Relaxed structures from a DFT study of Ga on Al's site in LaAlO3 (R-3c)

They can include metastable forms and reference structures, such as a clean host or a free molecule. Learned potentials proposed many of the starting structures, and made any amorphous part.

A periodic cell (Al15GaLa16O48), relaxed in r2SCAN with forces of up to 0.11 eV/Å left:
80
Lattice="-5.3688 3.0997 8.7405 -5.3688 -3.0997 -8.7405 0 -6.1993 8.7405" pbc="T T T"
La -5.367 -3.098 -5.46
Al -5.368 -6.196 -4.368
O -5.207 -4.629 -3.298
O -6.768 -2.434 -3.283
O -4.082 -2.181 -3.246
Al -5.368 -3.097 -2.185
La -5.367 -6.179 -1.094
O -6.652 -4.014 -1.122
O -3.965 -3.757 -1.086
La -8.037 -1.558 -1.088
O -5.527 -1.563 -1.073
La -2.7 -1.551 -1.092
Ga -5.368 -9.297 0.001
Al -8.052 -4.647 0.001
Al -2.683 -4.646 0.002
O -5.14 -7.692 1.094
O -6.77 -5.558 1.07
O -4.081 -5.244 1.141
O -7.862 -3.1 1.091
La -5.368 -3.098 1.097
O -2.502 -3.068 1.056
O -9.45 -0.955 1.108
O -4.109 -0.898 1.102
O -6.782 -0.62 1.109
O -1.456 -0.593 1.155
Al -5.364 -6.184 2.194
Al -8.042 -1.556 2.195
Al -2.695 -1.551 2.196
O -6.651 -7.141 3.232
O -3.955 -2.496 3.25
O -3.965 -6.827 3.314
O -5.567 -4.661 3.302
La -8.058 -4.647 3.279
La -2.675 -4.65 3.284
O -9.314 -2.481 3.274
O -6.632 -2.18 3.291
O -1.264 -2.199 3.272
O -8.236 -0.003 3.285
La -5.37 0.01 3.279
O -2.874 -0.028 3.33
Al -8.051 -7.745 4.372
Al -2.683 -7.747 4.371
Al -5.368 -3.098 4.372
O -7.86 -6.164 5.414
O -5.169 -1.533 5.443
O -6.771 0.632 5.429
La -5.365 -6.203 5.463
O -2.502 -6.193 5.459
O -9.47 -3.994 5.47
O -4.103 -4.015 5.454
O -6.782 -3.696 5.496
O -1.422 -3.712 5.469
La -8.06 -1.543 5.46
La -2.675 -1.547 5.466
O -4.082 0.946 5.51
Al -8.041 -4.642 6.548
Al -2.693 -4.638 6.548
Al -5.37 -0.009 6.548
O -9.28 -5.601 7.589
O -3.952 -5.574 7.635
O -6.625 -5.294 7.641
O -1.286 -5.237 7.636
La -5.368 -3.096 7.645
O -6.654 -0.949 7.602
O -5.595 1.498 7.648
O -8.233 -3.124 7.688
O -2.874 -3.095 7.652
O -3.967 -0.636 7.673
Al -5.368 -6.196 8.742
La -8.033 -4.644 9.836
O -5.205 -4.63 9.815
La -2.697 -4.636 9.832
O -6.769 -2.435 9.828
La -5.369 -0.012 9.835
O -4.084 -2.179 9.865
Al -5.368 -3.097 10.928
O -6.653 -4.013 11.989
O -3.966 -3.759 12.026
O -5.527 -1.563 12.039
La -5.369 -3.097 14.203

A periodic cell (Al15GaLa16O48, charge +2), relaxed in r2SCAN with forces of up to 0.18 eV/Å left:
80
Lattice="-5.3688 3.0997 8.7405 -5.3688 -3.0997 -8.7405 0 -6.1993 8.7405" pbc="T T T"
La -5.308 -3.079 -5.432
O -5.255 -4.643 -3.295
O -6.775 -2.445 -3.326
O -4.089 -2.233 -3.292
Al -5.4 -3.11 -2.218
La -2.912 -1.577 -1.165
La -5.366 -6.105 -1.11
O -6.705 -3.946 -1.137
O -4.012 -3.801 -1.102
La -7.957 -1.568 -1.101
O -5.485 -1.547 -1.121
O -1.413 -0.775 0.946
O -6.751 -5.53 1.034
O -5.139 -7.663 1.142
O -4.067 -5.27 1.138
O -7.911 -3.105 1.103
La -5.384 -3.127 1.11
O -2.543 -3.119 1.074
O -9.41 -0.858 1.134
O -4.104 -0.92 1.084
O -6.75 -0.66 1.103
Al -5.353 -6.165 2.194
Al -2.739 -1.645 2.185
Al -8.025 -1.546 2.197
O -6.636 -7.097 3.224
O -1.264 -2.202 3.248
La -5.35 -0.01 3.233
O -2.749 -0.008 3.16
O -3.946 -6.846 3.316
O -5.537 -4.653 3.282
La -2.693 -4.667 3.277
La -8.04 -4.647 3.283
O -3.962 -2.476 3.267
O -9.32 -2.432 3.285
O -6.627 -2.216 3.277
O -8.11 -0.006 3.345
Al -8.027 -7.736 4.342
Al -10.729 -3.093 4.37
Al -5.364 -3.114 4.361
O -7.85 -6.165 5.385
La -5.372 -6.176 5.428
O -4.095 -4.023 5.429
O -1.413 -3.743 5.433
O -5.17 -1.574 5.408
La -2.647 -1.581 5.417
O -2.533 -6.194 5.488
O -9.445 -3.961 5.46
O -6.765 -3.719 5.489
La -8.069 -1.575 5.453
O -4.101 0.929 5.535
O -6.715 0.751 5.589
Al -8.033 -4.651 6.528
Al -2.689 -4.623 6.539
Al -5.367 -0.159 6.462
O -9.289 -5.703 7.457
La -5.379 -3.14 7.639
O -2.88 -3.015 7.581
O -6.663 -0.954 7.572
O -3.964 -5.505 7.662
O -6.648 -5.317 7.651
O -1.265 -5.163 7.664
O -8.23 -3.161 7.702
O -4.065 -0.511 7.726
O -6.111 1.623 8.473
Al -5.372 -6.19 8.744
Ga -10.584 -5.987 8.729
Al -8.046 -1.555 8.742
Al -2.699 -1.522 8.728
O -5.238 -4.66 9.845
La -2.714 -4.569 9.802
O -6.734 -2.432 9.832
O -4.045 -2.261 9.844
La -7.972 -4.617 9.879
La -5.322 -0.116 9.945
Al -5.348 -3.121 10.93
O -6.635 -3.996 12.019
O -3.964 -3.795 12.025
O -5.477 -1.577 12.041
Al -8.024 -4.635 13.135
La -5.373 -3.052 14.119

A periodic cell (Al39GaLa40O120), relaxed in r2SCAN:
200
Lattice="-2.6844 -4.6495 13.1107 8.0532 7.7492 8.7405 -13.4219 1.5498 4.3702" pbc="T T T"
Ga 0 0 0
La -5.373 0 3.28
O -2.868 -0.011 3.3
La 0.002 -0.001 3.285
O -1.265 2.175 3.269
O 1.424 2.478 3.295
Al -2.686 1.55 4.372
Al -8.049 1.552 4.37
La -2.685 -1.551 5.464
O -6.788 0.637 5.462
O -1.42 0.637 5.461
O -9.469 0.918 5.467
O -4.107 0.929 5.474
O 1.264 0.917 5.469
O -7.885 3.103 5.462
La -5.369 3.102 5.462
O -2.516 3.105 5.456
La 0.001 3.098 5.465
O 2.854 3.099 5.467
Al -5.368 0.002 6.555
Al 0 0 6.556
Al -2.684 4.649 6.555
Al 2.682 4.647 6.555
O -6.629 -0.92 7.643
O -1.264 -0.917 7.642
O -3.943 -0.632 7.642
La -8.051 1.552 7.649
La -2.683 1.551 7.646
O -9.317 3.733 7.642
O -3.948 3.727 7.637
O 1.419 3.732 7.643
O -1.264 4.012 7.65
La 5.353 6.196 7.646
O -9.309 -0.631 7.654
O -10.903 1.549 7.653
O -5.537 1.548 7.654
O -0.164 1.548 7.651
O -6.632 4.014 7.651
O 4.104 4.015 7.652
Al -8.053 -1.55 8.74
Al -2.686 -1.547 8.738
Al -10.737 3.101 8.743
Al -5.367 3.1 8.739
Al -0.001 3.099 8.74
O -1.422 -2.461 9.828
O -4.117 -2.172 9.822
O -13.259 0.003 9.829
La -10.738 0 9.835
O -7.884 0.002 9.832
La -5.369 0.002 9.831
O -2.521 0.005 9.829
La -0.001 0.004 9.831
O -9.473 2.184 9.831
O -4.104 2.186 9.83
O 1.264 2.187 9.831
O -6.79 2.471 9.84
O -1.42 2.467 9.836
La -8.055 4.647 9.832
O -5.193 4.65 9.824
La -2.68 4.647 9.831
La 2.68 4.646 9.834
O 0.162 4.65 9.829
O -1.422 6.836 9.834
O 3.932 6.829 9.838
O 1.257 7.117 9.834
O 6.584 7.131 9.874
Al -5.383 -3.089 10.915
Al -8.054 1.55 10.927
Al 2.685 1.55 10.925
Al -2.684 1.552 10.924
Al -5.371 6.184 10.914
Al 0.001 6.198 10.924
Al 5.354 6.192 10.937
O -3.969 -3.688 11.994
O -10.904 -1.555 12.025
O -0.168 -1.553 12.026
La -13.422 -1.549 12.016
La -8.058 -1.547 12.017
O -5.55 -1.539 12.012
La -2.68 -1.535 12.013
O -9.318 0.629 12.013
O -3.949 0.635 12.013
O 1.421 0.628 12.009
O -12 0.913 12.018
O -6.634 0.922 12.024
O -1.264 0.913 12.019
La -10.74 3.1 12.019
O -8.229 3.093 12.026
La -5.368 3.095 12.017
O -2.848 3.097 12.02
La -0.002 3.098 12.018
O 2.515 3.093 12.025
O -6.636 5.257 12.001
O -1.262 5.281 12.012
O 4.104 5.27 12.013
O -3.947 5.561 12.022
O 1.421 5.561 12.018
O -5.571 7.703 12
La -2.671 7.738 12.016
O -0.161 7.747 12.021
Al -10.738 0.002 13.111
Al -5.372 0.003 13.11
Al 0.002 0.003 13.111
Al -8.055 4.646 13.11
Al -2.681 4.647 13.111
Al 2.685 4.647 13.11
La -10.734 -3.1 14.201
O -7.892 -3.097 14.2
La -5.382 -3.088 14.206
O -2.481 -3.053 14.221
O -9.475 -0.911 14.204
O -4.106 -0.912 14.199
O -12.157 -0.62 14.208
O -6.791 -0.632 14.209
O -1.417 -0.608 14.22
La 2.687 1.549 14.203
O -10.568 1.556 14.197
La -8.051 1.55 14.204
O -5.204 1.552 14.202
La -2.683 1.554 14.205
O 0.176 1.557 14.196
O -6.789 3.737 14.203
O -1.419 3.729 14.198
O 3.947 3.736 14.203
O -9.473 4.02 14.212
O -4.104 4.014 14.209
O 1.265 4.021 14.209
O -7.884 6.202 14.195
La -5.371 6.185 14.206
O -2.503 6.188 14.209
La 0.004 6.198 14.203
O 2.851 6.204 14.196
O -4.084 8.339 14.227
Al -13.407 -1.543 15.284
Al -8.054 -1.548 15.297
Al -2.682 -1.534 15.307
Al -5.369 3.097 15.298
Al 0.001 3.1 15.294
Al -2.671 7.739 15.306
O -14.638 -2.481 16.347
O -9.31 -2.468 16.387
O -11.985 -2.18 16.383
O -6.631 -2.187 16.387
La -10.731 0.001 16.39
O -8.215 -0.001 16.392
La -5.373 0.002 16.39
O -2.859 -0.001 16.398
La 0.003 0.002 16.389
O -6.633 2.183 16.385
O -1.264 2.179 16.381
O -9.317 2.462 16.39
O -3.949 2.463 16.392
O 1.419 2.465 16.391
La -8.051 4.646 16.39
O -5.532 4.645 16.392
La -2.684 4.647 16.391
O -0.169 4.648 16.389
La 2.684 4.649 16.384
O 5.205 4.647 16.392
O -3.936 6.821 16.399
O -6.631 7.11 16.392
Al -2.686 1.549 17.482
Al 2.684 1.549 17.478
Al -8.053 1.55 17.481
Al -5.367 6.197 17.483
La -13.404 -1.548 18.577
O -12.157 0.634 18.57
O -6.788 0.638 18.572
O -1.421 0.635 18.571
O -9.472 0.918 18.579
O -4.105 0.923 18.584
O 1.264 0.917 18.58
O -7.889 3.102 18.57
La -5.37 3.099 18.576
O -2.516 3.102 18.567
La -0.003 3.098 18.572
O 2.849 3.101 18.568
O -4.11 5.282 18.579
O 1.255 5.281 18.568
O -6.79 5.566 18.579
O -1.424 5.569 18.578
Al -10.735 0.002 19.666
Al -8.053 4.649 19.665
Al -2.686 4.648 19.666
O -3.946 3.721 20.747
O -5.537 1.545 20.765
La -2.685 1.547 20.759
O -0.167 1.547 20.759
O -10.907 1.55 20.755
La -8.053 1.551 20.757
O -9.317 3.733 20.752
O 1.416 3.732 20.754
O -6.633 4.012 20.76
O -1.265 4.013 20.759
Al -5.367 3.1 21.849
Al -0.004 3.098 21.851
O -9.477 2.171 22.926
La -8.056 4.65 22.936
O -5.185 4.66 22.92
O -6.788 2.475 22.952

A periodic cell (Al15GaLa16O48), relaxed in HSE06:
80
Lattice="-5.3688 3.0997 8.7405 -5.3688 -3.0997 -8.7405 0 -6.1993 8.7405" pbc="T T T"
La -5.369 -3.099 -5.46
Al -5.367 -6.196 -4.369
O -5.179 -4.626 -3.301
O -6.78 -2.455 -3.283
O -4.094 -2.153 -3.242
Al -5.367 -3.097 -2.185
La -5.368 -6.18 -1.093
O -6.641 -4.039 -1.126
O -3.955 -3.738 -1.085
La -8.039 -1.56 -1.089
O -5.556 -1.567 -1.068
La -2.704 -1.554 -1.091
Ga -5.367 -9.296 0.001
Al -8.052 -4.646 0.002
Al -2.683 -4.647 0.001
O -5.115 -7.687 1.09
O -6.781 -5.575 1.071
O -4.092 -5.22 1.145
O -7.836 -3.094 1.086
La -5.365 -3.095 1.1
O -2.477 -3.068 1.053
O -9.46 -0.974 1.107
O -4.121 -0.919 1.101
O -6.792 -0.595 1.114
O -1.466 -0.568 1.158
Al -5.366 -6.184 2.195
Al -8.042 -1.555 2.196
Al -2.694 -1.551 2.195
O -6.641 -7.164 3.23
O -3.944 -2.52 3.245
O -3.953 -6.808 3.312
La -8.059 -4.651 3.28
O -5.591 -4.663 3.305
La -2.678 -4.651 3.284
O -9.303 -2.507 3.269
O -6.62 -2.16 3.29
O -1.254 -2.179 3.274
O -8.26 -0.006 3.29
La -5.371 0.008 3.28
O -2.9 -0.031 3.331
Al -8.052 -7.747 4.371
Al -2.683 -7.746 4.372
Al -5.367 -3.096 4.372
O -7.835 -6.163 5.411
O -5.143 -1.53 5.439
O -6.782 0.614 5.43
La -5.364 -6.201 5.462
O -2.475 -6.187 5.453
O -9.482 -4.015 5.469
O -4.114 -4.033 5.453
O -6.79 -3.672 5.498
O -1.432 -3.688 5.474
La -8.057 -1.542 5.459
La -2.675 -1.544 5.463
O -4.094 0.969 5.513
Al -8.04 -4.642 6.547
Al -2.693 -4.638 6.548
Al -5.37 -0.009 6.549
O -9.269 -5.625 7.584
O -3.942 -5.599 7.629
O -6.615 -5.275 7.642
O -1.274 -5.219 7.635
La -5.37 -3.099 7.644
O -6.643 -0.974 7.599
O -8.259 -3.128 7.69
O -2.899 -3.098 7.657
O -3.954 -0.617 7.672
O -5.619 1.495 7.652
Al -5.367 -6.196 8.742
La -8.031 -4.641 9.835
O -5.179 -4.627 9.812
La -2.697 -4.632 9.832
O -6.781 -2.455 9.829
La -5.368 -0.011 9.836
O -4.095 -2.153 9.87
Al -5.368 -3.097 10.928
O -6.641 -4.04 11.985
O -3.955 -3.739 12.027
O -5.557 -1.568 12.044
La -5.366 -3.096 14.203

A periodic cell (Al15GaLa16O48, charge +1, net moment 1 μB), relaxed in HSE06:
80
Lattice="-5.3688 3.0997 8.7405 -5.3688 -3.0997 -8.7405 0 -6.1993 8.7405" pbc="T T T"
La -5.386 -3.095 -5.448
Al -5.368 -6.193 -4.37
O -5.19 -4.617 -3.312
O -6.784 -2.444 -3.271
O -4.1 -2.138 -3.245
Al -5.367 -3.093 -2.188
La -5.38 -6.175 -1.087
O -6.638 -4.035 -1.124
O -3.95 -3.747 -1.098
La -8.016 -1.559 -1.095
O -5.54 -1.572 -1.052
La -2.758 -1.539 -1.051
Ga -5.375 -9.277 -0.001
Al -8.052 -4.643 0.001
O -5.14 -7.674 1.075
O -6.783 -5.552 1.088
O -4.091 -5.222 1.138
O -7.858 -3.081 1.069
La -5.375 -3.112 1.103
O -2.486 -3.068 1.051
O -9.469 -0.935 1.146
O -4.121 -0.908 1.11
O -6.798 -0.589 1.123
O -1.462 -0.587 1.131
Al -5.364 -6.182 2.191
Al -8.025 -1.573 2.199
Al -2.687 -1.554 2.194
O -6.632 -7.156 3.241
La -5.336 0.002 3.238
O -3.945 -6.832 3.28
La -8.046 -4.655 3.272
O -5.561 -4.675 3.318
La -2.681 -4.637 3.277
O -9.297 -2.501 3.273
O -3.938 -2.505 3.251
O -6.613 -2.193 3.269
O -1.246 -2.187 3.262
O -2.862 -0.029 3.321
O -8.178 -0.028 3.376
Al -8.052 -7.746 4.37
Al -2.712 -7.7 4.366
Al -5.366 -3.097 4.368
O -7.856 -6.162 5.41
O -2.484 -6.186 5.45
O -5.179 -1.509 5.41
La -5.378 -6.186 5.455
O -9.474 -3.991 5.479
O -4.107 -4.007 5.464
O -6.785 -3.688 5.5
O -1.427 -3.69 5.469
La -8.084 -1.603 5.489
La -2.671 -1.552 5.462
O -6.789 0.656 5.463
O -4.101 0.956 5.497
Al -2.692 -4.633 6.549
Al -8.041 -4.651 6.552
Al -5.33 -0.049 6.559
O -9.276 -5.637 7.586
O -3.951 -5.587 7.633
O -6.622 -5.291 7.64
O -1.277 -5.227 7.625
O -6.637 -0.982 7.592
O -5.649 1.489 7.59
O -8.25 -3.138 7.699
La -5.364 -3.113 7.655
O -2.883 -3.099 7.666
O -3.947 -0.624 7.664
Al -5.377 -6.191 8.744
Al -8.05 -1.547 8.741
La -8.036 -4.627 9.827
O -5.188 -4.623 9.808
La -2.689 -4.62 9.83
O -6.779 -2.446 9.838
O -4.095 -2.154 9.867
La -5.37 -0.026 9.855
Al -5.366 -3.099 10.932
O -6.633 -4.043 12
O -3.95 -3.748 12.016
O -5.54 -1.565 12.045
La -5.346 -3.07 14.19

A periodic cell (Al15GaLa16O48, charge +2), relaxed in HSE06 with forces of up to 0.19 eV/Å left:
80
Lattice="-5.3688 3.0997 8.7405 -5.3688 -3.0997 -8.7405 0 -6.1993 8.7405" pbc="T T T"
La -5.305 -3.082 -5.434
O -5.221 -4.637 -3.302
O -6.783 -2.456 -3.327
O -4.102 -2.206 -3.288
Al -5.401 -3.11 -2.22
La -2.927 -1.579 -1.166
La -5.369 -6.1 -1.111
O -6.701 -3.97 -1.148
O -4.006 -3.79 -1.103
La -7.963 -1.578 -1.107
O -5.508 -1.553 -1.118
O -6.756 -5.548 1.03
O -1.432 -0.739 0.963
O -5.099 -7.661 1.12
O -4.074 -5.243 1.146
O -7.884 -3.101 1.09
La -5.387 -3.128 1.115
O -2.52 -3.117 1.076
O -9.423 -0.862 1.131
O -4.119 -0.94 1.086
O -6.761 -0.631 1.109
Al -5.349 -6.174 2.188
Al -2.739 -1.642 2.186
Al -8.03 -1.548 2.19
O -6.624 -7.135 3.207
La -5.348 -0.012 3.225
O -2.796 -0.013 3.179
O -3.932 -6.833 3.315
O -5.558 -4.667 3.289
La -2.685 -4.666 3.277
La -8.031 -4.647 3.283
O -9.312 -2.464 3.273
O -3.953 -2.504 3.257
O -6.621 -2.205 3.275
O -1.258 -2.182 3.255
O -8.139 -0.019 3.357
Al -8.029 -7.738 4.339
Al -10.729 -3.093 4.369
Al -5.363 -3.118 4.361
O -7.817 -6.157 5.37
La -5.37 -6.175 5.418
O -4.098 -4.037 5.433
O -1.415 -3.718 5.444
O -5.144 -1.569 5.398
La -2.638 -1.577 5.412
O -2.506 -6.191 5.481
O -9.451 -3.978 5.453
O -6.77 -3.698 5.502
La -8.066 -1.576 5.455
O -4.115 0.955 5.544
O -6.726 0.736 5.599
Al -8.038 -4.656 6.53
Al -2.679 -4.627 6.545
Al -5.362 -0.162 6.457
O -9.297 -5.736 7.446
La -5.385 -3.139 7.639
O -2.908 -3.022 7.589
O -6.654 -0.969 7.567
O -3.958 -5.528 7.654
O -6.643 -5.307 7.651
O -1.247 -5.153 7.675
O -8.258 -3.169 7.712
O -4.066 -0.496 7.73
O -6.16 1.681 8.555
Al -5.373 -6.193 8.743
Ga -10.568 -5.975 8.727
Al -8.045 -1.554 8.743
Al -2.7 -1.525 8.727
O -5.208 -4.654 9.834
La -2.714 -4.565 9.798
O -6.739 -2.449 9.828
La -7.964 -4.617 9.881
O -4.048 -2.239 9.856
La -5.324 -0.114 9.946
Al -5.348 -3.121 10.928
O -6.626 -4.028 12.009
O -3.952 -3.769 12.024
O -5.502 -1.58 12.041
Al -8.022 -4.638 13.136
La -5.369 -3.056 14.103

A periodic cell (Al15GaLa16O48, charge +2), relaxed in DD-RSH-CAM with forces of up to 0.12 eV/Å left:
80
Lattice="-5.3688 3.0997 8.7405 -5.3688 -3.0997 -8.7405 0 -6.1993 8.7405" pbc="T T T"
La -5.304 -3.083 -5.428
O -5.227 -4.637 -3.303
O -6.777 -2.453 -3.326
O -4.094 -2.211 -3.285
Al -5.398 -3.111 -2.221
O -6.702 -3.969 -1.153
La -2.921 -1.581 -1.168
La -5.367 -6.101 -1.113
O -4.005 -3.794 -1.104
La -7.951 -1.579 -1.111
O -5.502 -1.558 -1.114
O -6.753 -5.537 1.031
O -1.438 -0.722 1.009
O -5.106 -7.65 1.115
O -4.068 -5.248 1.147
O -7.896 -3.095 1.081
La -5.385 -3.127 1.111
O -2.527 -3.114 1.075
O -4.118 -0.933 1.086
O -9.41 -0.848 1.131
O -6.752 -0.637 1.113
Al -5.348 -6.171 2.188
Al -2.744 -1.642 2.189
Al -8.029 -1.545 2.189
O -6.628 -7.13 3.205
La -5.348 -0.017 3.223
O -2.8 -0.021 3.194
O -3.935 -6.842 3.311
O -5.548 -4.667 3.293
La -2.691 -4.666 3.278
La -8.031 -4.643 3.283
O -9.323 -2.456 3.264
O -3.962 -2.5 3.252
O -6.628 -2.218 3.272
O -1.268 -2.199 3.261
O -8.131 -0.017 3.359
Al -8.027 -7.743 4.337
Al -10.727 -3.094 4.368
Al -5.361 -3.114 4.359
O -7.829 -6.164 5.371
La -5.368 -6.179 5.421
O -9.442 -3.971 5.449
O -4.092 -4.028 5.427
O -1.405 -3.726 5.449
La -8.067 -1.579 5.45
O -5.156 -1.569 5.397
La -2.639 -1.581 5.41
O -2.506 -6.191 5.479
O -6.76 -3.707 5.498
O -4.11 0.948 5.547
O -6.72 0.739 5.595
Al -5.363 -0.167 6.449
Al -8.032 -4.656 6.524
Al -2.681 -4.626 6.541
O -9.297 -5.727 7.441
O -3.962 -5.527 7.65
La -5.384 -3.144 7.633
O -2.901 -3.023 7.594
O -6.657 -0.962 7.567
O -6.647 -5.316 7.651
O -1.259 -5.156 7.675
O -8.246 -3.169 7.706
O -4.07 -0.502 7.72
O -6.188 1.708 8.61
Al -5.373 -6.195 8.741
Ga -10.571 -5.972 8.725
Al -8.044 -1.554 8.744
Al -2.697 -1.524 8.726
O -5.216 -4.652 9.83
La -2.714 -4.567 9.798
O -6.734 -2.442 9.827
La -7.963 -4.619 9.881
O -4.044 -2.243 9.853
La -5.324 -0.121 9.941
Al -5.346 -3.121 10.925
O -6.627 -4.021 12.006
O -3.956 -3.778 12.022
O -5.499 -1.582 12.041
Al -8.022 -4.637 13.134
La -5.366 -3.057 14.099

A periodic cell (Al15GaLa16O48), relaxed in DD-RSH-CAM:
80
Lattice="-5.3688 3.0997 8.7405 -5.3688 -3.0997 -8.7405 0 -6.1993 8.7405" pbc="T T T"
La -5.369 -3.096 -5.459
Al -5.367 -6.196 -4.369
O -5.187 -4.626 -3.3
O -6.777 -2.45 -3.283
O -4.09 -2.161 -3.242
Al -5.367 -3.097 -2.185
La -5.367 -6.178 -1.093
O -6.645 -4.032 -1.126
O -3.958 -3.743 -1.085
La -8.036 -1.559 -1.09
O -5.548 -1.566 -1.069
La -2.702 -1.552 -1.092
Ga -5.367 -9.296 0.001
Al -8.052 -4.646 0.002
Al -2.683 -4.647 0.001
O -5.125 -7.688 1.091
O -6.778 -5.57 1.071
O -4.088 -5.227 1.143
O -7.845 -3.095 1.086
La -5.367 -3.097 1.1
O -2.486 -3.068 1.055
O -9.457 -0.968 1.107
O -4.118 -0.914 1.101
O -6.788 -0.602 1.113
O -1.46 -0.578 1.157
Al -5.365 -6.185 2.194
Al -8.043 -1.555 2.195
Al -2.694 -1.55 2.195
O -6.644 -7.156 3.232
O -3.949 -2.511 3.246
O -3.955 -6.813 3.312
O -5.581 -4.663 3.303
La -8.057 -4.649 3.281
La -2.678 -4.649 3.284
O -9.308 -2.499 3.269
O -6.624 -2.166 3.29
O -1.257 -2.184 3.275
O -8.251 -0.006 3.29
La -5.37 0.009 3.281
O -2.892 -0.03 3.33
Al -8.052 -7.747 4.372
Al -2.683 -7.746 4.372
Al -5.368 -3.097 4.371
O -7.844 -6.164 5.413
O -5.154 -1.53 5.439
O -6.779 0.62 5.431
La -5.365 -6.202 5.462
O -2.484 -6.187 5.453
O -9.478 -4.01 5.468
O -4.11 -4.026 5.453
O -6.786 -3.681 5.497
O -1.428 -3.694 5.473
La -8.057 -1.545 5.46
La -2.678 -1.545 5.463
O -4.09 0.962 5.511
Al -8.04 -4.643 6.547
Al -2.693 -4.638 6.548
Al -5.37 -0.009 6.549
O -9.274 -5.616 7.585
O -3.947 -5.591 7.629
O -6.618 -5.281 7.643
O -1.278 -5.225 7.635
La -5.37 -3.096 7.643
O -6.647 -0.966 7.6
O -8.25 -3.127 7.689
O -2.891 -3.098 7.657
O -3.957 -0.623 7.672
O -5.609 1.496 7.651
Al -5.367 -6.196 8.742
La -8.032 -4.641 9.836
O -5.187 -4.627 9.813
La -2.698 -4.635 9.833
O -6.778 -2.451 9.829
La -5.369 -0.015 9.836
O -4.09 -2.161 9.869
Al -5.368 -3.097 10.928
O -6.645 -4.032 11.986
O -3.958 -3.744 12.027
O -5.548 -1.567 12.043
La -5.367 -3.098 14.202

A periodic cell (Al15GaLa16O48, charge +1, net moment 1 μB), relaxed in DD-RSH-CAM:
80
Lattice="-5.3688 3.0997 8.7405 -5.3688 -3.0997 -8.7405 0 -6.1993 8.7405" pbc="T T T"
La -5.379 -3.094 -5.453
Al -5.369 -6.194 -4.373
Al -8.052 -1.549 -4.368
O -5.203 -4.616 -3.313
O -6.781 -2.438 -3.267
O -4.101 -2.137 -3.246
Al -5.366 -3.092 -2.186
La -5.382 -6.177 -1.081
O -6.639 -4.027 -1.119
O -3.946 -3.753 -1.106
La -8.009 -1.555 -1.092
O -5.533 -1.57 -1.049
La -2.771 -1.531 -1.031
Al -8.051 -4.643 0.003
O -5.151 -7.678 1.079
O -6.781 -5.543 1.092
O -4.089 -5.232 1.133
O -7.867 -3.08 1.07
La -5.377 -3.119 1.108
O -2.496 -3.068 1.052
O -9.467 -0.936 1.139
O -4.118 -0.897 1.113
O -6.795 -0.591 1.125
O -1.46 -0.601 1.127
Al -5.364 -6.183 2.191
Al -8.028 -1.568 2.204
Al -2.682 -1.553 2.197
O -6.635 -7.148 3.244
La -5.326 -0.004 3.219
O -3.952 -6.835 3.275
La -8.043 -4.655 3.268
O -5.549 -4.674 3.317
La -2.68 -4.631 3.27
O -9.301 -2.49 3.277
O -3.938 -2.494 3.255
O -6.612 -2.206 3.263
O -1.248 -2.194 3.262
O -2.849 -0.03 3.321
O -8.157 -0.029 3.405
Al -2.734 -7.688 4.346
Al -5.366 -3.094 4.367
O -7.867 -6.161 5.41
O -2.485 -6.196 5.448
O -5.197 -1.497 5.409
La -5.383 -6.185 5.461
O -9.465 -3.977 5.478
O -4.104 -4 5.464
O -6.78 -3.696 5.5
O -1.422 -3.702 5.464
La -8.099 -1.628 5.491
La -2.664 -1.55 5.46
O -6.782 0.671 5.467
O -4.095 0.945 5.499
Al -2.689 -4.635 6.549
Al -8.041 -4.654 6.554
Al -5.306 -0.058 6.58
O -9.282 -5.629 7.585
O -3.961 -5.576 7.63
O -6.629 -5.3 7.64
O -1.283 -5.23 7.627
O -6.634 -0.979 7.594
O -5.666 1.49 7.555
O -8.241 -3.14 7.698
La -5.361 -3.114 7.656
O -2.873 -3.097 7.665
O -3.945 -0.628 7.67
Al -5.38 -6.188 8.742
Ga -0.009 -6.186 8.733
Al -8.048 -1.548 8.74
La -8.04 -4.625 9.823
O -5.2 -4.624 9.807
La -2.688 -4.621 9.834
O -6.78 -2.443 9.841
O -4.094 -2.161 9.864
La -5.369 -0.028 9.86
Al -5.368 -3.099 10.931
O -6.64 -4.038 11.999
O -3.954 -3.757 12.015
O -5.532 -1.563 12.042
La -5.334 -3.063 14.189
